First-principles data

Q: What does vdW-DF-cx give for zircon-type LuPO4 (I41/amd, no. 141)?
A: The heat of formation is -3.1 eV per atom.
Experiment gives LuPO4 (I41/amd) a formation enthalpy of -1956 kJ/mol (powder, 298.15 K, oxide-melt solution calorimetry).

Task: estimate the PBE result for L21 Rh2MnSn.
Answer: heat of formation -0.4 eV per atom

Task: estimate the PET-MAD (a learned potential that was trained on r2SCAN), at its own relaxed structure and not DFT's result for Ni3Ti-type TiPd3.
Answer: heat of formation -0.7 eV per atom
In the lab, it shows a formation enthalpy of -260 kJ/mol, or -0.674 eV per atom.

Task: estimate the AM05 result for D8m Cr5Si3.
Answer: heat of formation -0.4 eV per atom
When it is measured, the formation enthalpy is -50.5 kcal/mol (298 K).

Task: estimate the revTPSS result for cotunnite-type CaH2.
Answer: heat of formation -0.7 eV per atom
In the lab, CaH2 (Pnma) shows a formation enthalpy of -46.6 kcal/mol (orthorhombic).

Task: estimate the r2SCAN+rVV10, corrected for spin-orbit coupling result for bismuthinite (Bi2S3) (Pnma).
Answer: heat of formation -0.3 eV per atom
In the lab, it shows a formation enthalpy of -143 kJ/mol (298 K).

Q: What does PBE+D3 give for brunogeierite (Fe2GeO4) (remark: D3 may have made this false)?
A: The heat of formation is -1.3 eV per atom.

Task: estimate the B3LYP result for zircon LuVO4.
Answer: heat of formation -3.3 eV per atom

Task: estimate the r2SCAN+rVV10 result for half-Heusler TiNiSn.
Answer: heat of formation -0.6 eV per atom

Task: estimate the HSE06 result for LiNbO3-type LiTaO3.
Answer: heat of formation -2.8 eV per atom
As measured, it has a formation enthalpy of -1416 kJ/mol (rhombohedral, powder, 298 K, oxide melt solution calorimetry with thermochemical cycle).

Q: What does RPA give for smithsonite (ZnCO3) (R-3c, no. 167) (structure relaxed at the r²SCAN level)?
A: The heat of formation is -1.6 eV per atom.
Experimentally, ZnCO3 (R-3c) has a formation enthalpy of -818 kJ/mol, or -1.7 eV/atom (298 K).

Q: What does BEEF-vdW give for LaNi (Cmcm, no. 63)?
A: The heat of formation is -0.4 eV per atom.
In the lab, it shows a formation enthalpy of -49.6 kJ/mol (CrB type).